Simulation summary

At the r²SCAN level, C49 zirconium disilicide shows a b of 14.880 angstrom and a unit-cell parameter c of 3.662 angstrom. In the lab, it shows a = 3.72, b = 14.76, c = 3.67 Å (diffraction, on the paper's own axes).
According to revPBE, α-quartz-type gallium arsenate has a cell parameter a of 5.200 angstrom and a unit-cell parameter c of 11.755 angstrom. In the lab, it shows a = 5 Å (low quartz type).
At the BLYP level, rock-salt potassium fluoride shows a static k value of 6.5. When KF (Fm-3m) is measured, the static permittivity is 5.11 (4.2 K).
According to PBE+D3, PtTe (space group R-3m, No. 166) has a formation enthalpy of -0.31 eV atom⁻¹.